NbSnC₂ (niobium tin carbide) in R3m, no. 160 by PET-OMAD-S (machine-learned potential) => G_VRH 47.93 GPa, isotropic Young's modulus in the Voigt–Reuss–Hill (VRH) scheme 130.6 GPa, c11 252.1 GPa, c12 116.9 GPa, c13 102.9 GPa, c33 268.4 GPa
CoRhAl₂ intermetallic in P4/mmm, no. 123 by SevenNet-0 (machine-learned potential) => G_VRH 52.47 GPa, isotropic Young's modulus in the Voigt–Reuss–Hill (VRH) scheme 144.0 GPa, c11 236.1 GPa, c12 160.6 GPa, c13 167.7 GPa, c33 224.6 GPa
GeSSnTe in R3m, no. 160 by MACE-MPA-0 (machine-learned potential) => G_VRH 14.55 GPa, isotropic Young's modulus in the Voigt–Reuss–Hill (VRH) scheme 38.32 GPa, c11 66.64 GPa, c12 24.28 GPa, c13 25.74 GPa, c33 38.87 GPa
MnFe₂Pd₃Ni₆ intermetallic in Pmm2, no. 25 by MACE-MPA-0 (machine-learned potential) => G_VRH 86.24 GPa, isotropic Young's modulus in the Voigt–Reuss–Hill (VRH) scheme 222.7 GPa, VRH Poisson's ratio 0.291, longitudinal wave velocity of the polycrystalline aggregate 5.633 km s⁻¹, polycrystalline shear wave velocity 3.058 km s⁻¹, Debye temperature from elastic constants 436.8 K
Ge₅HfN₈ in R-3m, no. 166 by PET-OMat-S+D3(BJ) (machine-learned potential) => G_VRH 144.2 GPa, isotropic Young's modulus in the Voigt–Reuss–Hill (VRH) scheme 350.7 GPa, c11 437.7 GPa, c12 102.6 GPa, c13 95.10 GPa, c33 393.1 GPa
CdZnBi₄ intermetallic in F222, no. 22 by PET-OMat-S (machine-learned potential) => G_VRH 7.65 GPa, isotropic Young's modulus in the Voigt–Reuss–Hill (VRH) scheme 20.96 GPa, VRH Poisson's ratio 0.370, longitudinal wave velocity of the polycrystalline aggregate 2.120 km s⁻¹, polycrystalline shear wave velocity 0.961 km s⁻¹, Debye temperature from elastic constants 99.69 K
InGa3Al2P6 in R3 by GFN1-xTB (tight binding) => G_VRH 36.41 GPa, isotropic Young's modulus in the Voigt–Reuss–Hill (VRH) scheme 93.28 GPa, c11 123.6 GPa, c12 49.79 GPa, c13 36.54 GPa, c33 145.9 GPa
AlAs₃Ga₃Sb in P3m1, no. 156 by DFT-PBEsol => G_VRH 33.21 GPa, isotropic Young's modulus in the Voigt–Reuss–Hill (VRH) scheme 84.64 GPa, c11 107.1 GPa, c12 46.06 GPa, c13 29.76 GPa, c33 137.2 GPa
ScYN₂ (scandium yttrium nitride) in P4/mmm, no. 123 by DFT-PBEsol => G_VRH 141.1 GPa, isotropic Young's modulus in the Voigt–Reuss–Hill (VRH) scheme 338.1 GPa, c11 372.4 GPa, c12 93.58 GPa, c13 91.52 GPa, c33 380.3 GPa
Ga4BiAs2Sb in Pmm2 by PET-OMat-S (machine-learned potential) => G_VRH 29.12 GPa, isotropic Young's modulus in the Voigt–Reuss–Hill (VRH) scheme 72.18 GPa, VRH Poisson's ratio 0.239, longitudinal wave velocity of the polycrystalline aggregate 3.863 km s⁻¹, polycrystalline shear wave velocity 2.261 km s⁻¹, Debye temperature from elastic constants 246.8 K
nickel oxide (NiO) in R-3m, no. 166 by PBEsol+U => G_VRH 116.5 GPa, isotropic Young's modulus in the Voigt–Reuss–Hill (VRH) scheme 298.2 GPa, c11 368.7 GPa, c12 142.4 GPa, c13 163.2 GPa, c33 356.5 GPa; vs experiment: shear modulus = 90.77 GPa (298 K, Voigt-Reuss-Hill average of measured pseudocubic elastic constants), Young's modulus = 231.9 GPa (single crystal, 298 K, Voigt-Reuss-Hill average of measured pseudocubic elastic constants)
SrHfO3 in Pm-3m, on the lattice of SrTiO3 by DFT-PBEsol => G_VRH 151.5 GPa, isotropic Young's modulus in the Voigt–Reuss–Hill (VRH) scheme 394.1 GPa, c11 693.6 GPa, c12 148.1 GPa, c44 99.95 GPa; vs experiment: unstrained SrHfO3 (Pnma): Young's modulus = 219.8 GPa (polycrystal); unstrained SrHfO3 (orthorhombic perovskite, Pnma): shear modulus = 87.9 GPa (ceramic, 298 K, 91% dense, ultrasonic pulse-echo)